Measurements on WSe2 (P63/mmc) find a volume of 20.15 Å³/atom (diffraction).
Task: estimate the GFN1-xTB (tight binding) result for 1T-tungsten diselenide in No. 164.
Answer: volume 18 Å³/atom

Q: What does GFN1-xTB (tight binding) give for InGa2P3 in Imm2?
A: The volume is 23 Å³/atom.

Task: estimate the PBE result for Pd2LiAg3H4 in No. 38.
Answer: volume 11 Å³/atom

Q: What does PBEsol give for Zn3PAs in Cmme?
A: The volume is 19 Å³/atom.

As measured, Sr2ZnWO6 (Fm-3m) at ambient pressure has a volume of 12.59 Å³/atom (diffraction).
Q: What does PBEsol give for cubic double perovskite strontium zinc tungstate (under 8 GPa pressure)?
A: The volume is 12 Å³/atom.

Q: What does rev-vdW-DF2 give for Sn2Ge2SeS2Te in No. 6 (ε_[001] = +0.8%, uniaxial)?
A: The volume is 26 Å³/atom.

Task: estimate the PBEsol result for TaVSe5 in No. 107 (under 4.5 GPa pressure).
Answer: volume 32 Å³/atom

Measurements on Pd (Fm-3m) find a volume of 14.75 Å³/atom (diffraction).
Q: What does GFN1-xTB (tight binding) give for Pd in Fm-3m?
A: The volume is 16 Å³/atom.

Experiment gives unstrained Al2O3 (C2/m) a volume of 9.37 Å³/atom (diffraction).
Task: estimate the PBE result for theta-alumina (ε_biax = +2% in the (001) plane).
Answer: volume 10 Å³/atom

Measurements on LiTaO3 (R3c) find a volume of 10.56 Å³/atom (diffraction).
Task: estimate the PBE result for LiTaO3 (lithium tantalate) in No. 62.
Answer: volume 11 Å³/atom

Task: estimate the PBE+U result for Li3CoAs2O8 in No. 14.
Answer: volume 11 Å³/atom

Task: estimate the LDA result for Mg2Ni3Ga in No. 166 (ε_[1-100] = +3%, uniaxial).
Answer: volume 13 Å³/atom

Task: estimate the MACE-MPA-0 (machine-learned potential) result for hexagonal MnNiGe in No. 194 (ε_[1-100] = -3%, uniaxial).
Answer: volume 13 Å³/atom

Task: estimate the Stillinger-Weber (force field) result for Cd4Hg2STe5 in No. 156 (ε_[0001] = -2%, uniaxial).
Answer: volume 32 Å³/atom

Task: estimate the MACE-MPA-0 (machine-learned potential) result for KScTi2O6 in I-42m.
Answer: volume 11 Å³/atom

Task: estimate the GFN1-xTB (tight binding) result for GaB7N8 in No. 44.
Answer: volume 10 Å³/atom